Computed values

optB86b-vdW predicts that Hf₂MgN (space group No. 63) has a calculated electronic band gap of 0.00 eV.

AM05 predicts that CsKIn2O2 (space group Cm) (+2.4% shear strain between [001] and [010]) has a calculated electronic band gap of 0.73 eV.

LDA predicts that Pd₂GeSi (space group No. 225) has a calculated electronic band gap of 0.00 eV.

HSE06 predicts that AlIn2Se2S2 (space group C2/m) has a calculated electronic band gap of 0.00 eV.

HSE06 gives monoclinic Ga₂S₃ (space group No. 9) (at p = 4 GPa) a calculated electronic band gap of 3.14 eV. In experiments on Ga2S3 (Cc) at ambient pressure, the band gap is 3.2 eV.

HSE03 gives NbRu₂Pt (space group No. 12) a calculated electronic band gap of 0.00 eV.

HSE06 gives YPdCd4 (space group F-43m) a calculated electronic band gap of 0.00 eV.

HSE06 gives wurtzite BeTe (space group No. 186) a calculated electronic band gap of 2.94 eV. Experimentally, BeTe (zincblende, F-43m) has a band gap of 2.7 eV.